First-principles data

Q: What does hybrid DFT (HSE06) give for silver tetraiodomercurate (space group P4̄2m)?
A: The unit cell dimension a is 6.588 Å and the lattice parameter c is 6.384 Å.
Measurements on it find a = 6.34, c = 6.34 Å (diffraction).

Q: What does r²SCAN+D3(BJ) give for AgF₁₂Nb₂ (space group P1̄)?
A: The enthalpy of formation is -2.9 eV/atom.

Task: estimate the PET-MAD-S 1.6+D3(BJ) (machine-learned potential) result for an antimony-for-arsenic substitution (Sb_As) in AsIn₃P₂ (space group Pmm2) (1 in 4).
Answer: ΔE_sub 0.6 eV

Q: What does rVV10 give for S₄Sn₂Te₂Ti (space group Cm)?
A: The mean density of states in a window of roughly ±0.4 eV centred on EF is 0.325 states/eV per atom, the Hill shear modulus is 15.10 GPa, the E_VRH is 39.32 GPa, the maximum phonon frequency at Γ (simulation cell) is 321.6 1/cm and the νH is 0.302.

Task: estimate the hybrid DFT (HSE06) result for AlV₅(100) surface (space group Cmmm) (4.3 Å film) (remark: doubtful: it includes the strain energy of another functional's geometry).
Answer: surface energy γ 2.5 J/m2

Task: estimate the hybrid DFT (HSE06) result for a molybdenum-for-tungsten substitution (Mo_W) in Si₁₀TaV₂W₂ (space group I4/mmm) (12.5% Mo).
Answer: mean density of states in a window of roughly ±0.4 eV centred on EF 0.222 states/eV per atom

Task: estimate the hybrid DFT (HSE06) result for AsBa₃Na₃Sb₂ (space group P6̄2m).
Answer: cell volume per atom 34 Å³ per atom

Task: estimate the hybrid DFT (HSE06) result for Sc₃Y₂(110) surface (space group I4/mmm) (4.8 Å film).
Answer: theoretical band gap 0.0 eV